First-principles data

Task: estimate the DFT-PBEsol result for Co2Mo3Rh2Ta in Fmm2, No. 42.
Answer: density of states within about 0.2 eV of the Fermi energy 0.749 states/eV per atom

In the lab, unstrained SiC (P3m1) shows a volume of 10.34 Å³/atom (diffraction).
Task: estimate the DFT-r2SCAN result for 15R-SiC in R3m (+0.8% uniaxial strain along [1-100]).
Answer: average volume per atom 10 Å3/atom

Q: What does DFT-PBEsol give for Co3Ta in I4/mmm, No. 139?
A: The E_f is -0.2 eV/atom.

Task: estimate the WC result for InBr in Pm-3m.
Answer: mh* (harmonic average over directions) 0.235 m₀